DFT results

Calculations on Cu₂ZnGeTe₂S₂ (Pmn2₁) with HSEsol yield a theoretical band gap of 1.51 eV.
With DFT (r2SCAN), we obtain for Pb₁₆MnZr₁₅O₄₈ (P1) a theoretical band gap of 2.32 eV.
With hybrid DFT (HSE06), we obtain for MnSb₂Se₄ (C2/m) a theoretical band gap of 1.30 eV. In experiments on it, the band gap is 0.31 eV (powder, infrared diffuse reflectance).
With r2SCANh, we obtain for hexagonal CrSi₂ a theoretical band gap of 1.23 eV. Experimentally, it has a band gap of 0.36 eV (single crystal, indirect, optical).
Calculations on Zn₄Fe₄Rh₃SbO₁₆ (C2/m) with hybrid DFT (HSE06) yield a theoretical band gap of 1.12 eV.
With DFT-PBEsol, we obtain for PrNiSi₂ (Cmcm) (remark: 4f levels left out) a theoretical band gap of 0.00 eV.
Calculations on Mg₂ZnWO₆ (R3) with hybrid DFT (HSE06) yield a theoretical band gap of 4.55 eV.
Calculations on Ba₄OF₆ (P4₂/nmc) with DFT (r2SCAN) yield a theoretical band gap of 3.99 eV.
Calculations on La₂In₃Sn₃ (P4mm) with DFT (r2SCAN) yield a theoretical band gap of 0.00 eV.
With hybrid DFT (HSE06), we obtain for Li2GeN2 (I-42d) a theoretical band gap of 4.37 eV.
Calculations on Lu2SiO5 (C2/c) with hybrid DFT (HSE06) yield a theoretical band gap of 6.08 eV. In the lab, Lu2SiO5 (monoclinic C2/c) shows an optical gap of 6.19 eV (single crystal, 298 K, Ce-doped, (31-1) plate, linear extrapolation of absorption edge, optical transmission).
Calculations on LuSnF₇ (P2₁/c) with hybrid DFT (HSE06) yield a theoretical band gap of 7.46 eV.
With an optimally tuned hybrid with spin-orbit coupling, we obtain for Ca2AgInTe4 (I-42m) a theoretical band gap of 2.53 eV.
Calculations on CdAlSbTe (R3m) with DD-RSH-CAM with spin-orbit coupling yield a theoretical band gap of 1.64 eV.
With hybrid DFT (HSE06), we obtain for Sm₂HgO₄ (C2/m) (remark: 4f levels left out) a theoretical band gap of 3.85 eV.
With HSE06+D3, we obtain for Cd4TeS3 (Pmm2) a theoretical band gap of 1.39 eV.
Calculations on Tl₂CdSiTe₄ (I4̄2m) with hybrid DFT (HSE06) yield a theoretical band gap of 1.06 eV.
Calculations on In₈Se₁₂S₃ (C2/c) with r2SCAN+rVV10 yield a theoretical band gap of 1.67 eV.
With hybrid DFT (HSE06), we obtain for SrAgP (P6₃/mmc) a theoretical band gap of 0.89 eV.
With hybrid DFT (HSE06), we obtain for BaZnOS (P6₃mc) a theoretical band gap of 3.62 eV. Measurements on BaZnOS (Cmcm) find an optical gap of 3.9 eV (give or take 0.3, at an unstated temperature, by diffuse-reflectance spectroscopy).
Calculations on Ag₃SbSe₂S₂ (C2) with hybrid DFT (HSE06) yield a theoretical band gap of 1.07 eV.
Calculations on Y₂Ti₃O₉ (Pnma) with hybrid DFT (HSE06) yield a theoretical band gap of 3.88 eV.
Calculations on Zr₂₄Al₆C₁₈F (P6̄2m) (spin-restricted) with DFT (r2SCAN) yield a theoretical band gap of 0.00 eV.
Calculations on Tl₂S₅ (P2₁2₁2₁) with hybrid DFT (HSE06) yield a theoretical band gap of 2.40 eV. Experiment gives Tl2S5 (phase not stated) a band gap of 1.5 eV.
With DD-RSH-CAM, we obtain for beta-NaAlO₂ a theoretical band gap of 8.49 eV.
Calculations on Pt₆Cu₅As (C2/m) with DFT (r2SCAN) yield a theoretical band gap of 0.00 eV.
Calculations on Sc₃Rh₂Hg₃ (P6̄2m) with DFT (r2SCAN) yield a theoretical band gap of 0.00 eV.
With hybrid DFT (HSE06), we obtain for La(CN₂)F (Cmcm) a theoretical band gap of 3.94 eV.
Calculations on lithium niobite (LiNbO₂) with HSE06 with spin-orbit coupling yield a theoretical band gap of 2.34 eV.
Calculations on ZnNi₁₅Si₈O₃₂ (C2/m) with r2SCAN+U yield a theoretical band gap of 3.68 eV.
Calculations on Ba₉Ca₁₇PdO₂₇ (P3m1) with r2SCAN0 yield a theoretical band gap of 4.36 eV.
Calculations on La₂₄Ga₇VO₄₈ (Cm) with r2SCANh yield a theoretical band gap of 2.44 eV.